- CaY2Mg3 (space group P4/mmm): r2SCAN volume per atom 28.9 Å³ per atom
- PaHCl2 (space group P6_3/mmc): r2SCAN+rVV10 volume per atom 20.8 Å³ per atom
- ordered Sn0.8Ge0.2Se (space group I4): r2SCAN+rVV10 volume per atom 26.2 Å³ per atom
- C12H7Br3O (space group P-1): r2SCAN+rVV10 volume per atom 12.9 Å³ per atom; vs observed: volume 13.87 Å³/atom (293 K, diffraction)
- Zn5Ga2 (space group I4/mmm): r2SCAN volume per atom 15.2 Å³ per atom
- Ca3UNp2N6 (space group C2/m): r2SCAN volume per atom 15.3 Å³ per atom
- Na2TlPaTe4 (space group P2/m): r2SCAN+rVV10 volume per atom 33.1 Å³ per atom
- Sc3Sn (space group I4/mmm): r2SCAN volume per atom 23.0 Å³ per atom